Calculated properties

Formula & Space group & System & Theory & Remark & Result & expt. \\
\hline
ceria (CeO₂) & Fm3̄m & temperature: 300 & PBEsol & - & lattice thermal conductivity in its best direction at 300 K by the Boltzmann equation in PBEsol 15.24 W/(m K); mean lattice thermal conductivity with one isotope of each element at 300 K by the Boltzmann equation in PBEsol 15.28 W/(m K); share of the heat-carrying phonons' scattering that is by four-phonon collisions at 300 K by the Boltzmann equation in PBEsol 4.0 %; free path beyond which half of the heat is carried at 300 K by the Boltzmann equation in PBEsol 12.8 nm; lattice thermal conductivity along a at 300 K by the Boltzmann equation in PBEsol 15.24 W/(m K); lattice thermal conductivity along b at 300 K by the Boltzmann equation in PBEsol 15.24 W/(m K) & thermal conductivity = 10.8 W/(m K) (300 K) \\
trigonal Sr₃Ti₂TaO₉ & P3̄c1 & - & r²SCAN & the magnetic order is undecided & largest atomic moment 0.21 μB; magnetisation 0.00 T; size of the spin polarisation at Fermi level 0.00 %; lead of parallel spins over the best other order -5 meV per magnetic atom & - \\
Ni6Fe3S8 & R-3m & gap: HSE06, wavelength: 193, period: 100, width: 30, height: 150 & r²SCAN, with independent particles & - & film's refractive index n at 193 nm 1.94; film's extinction coefficient k at 193 nm 1.37 & - \\
cubic Cu₁₀Si₃ & P4̄3m & - & r²SCAN & - & net moment 0.00 μB/atom & - \\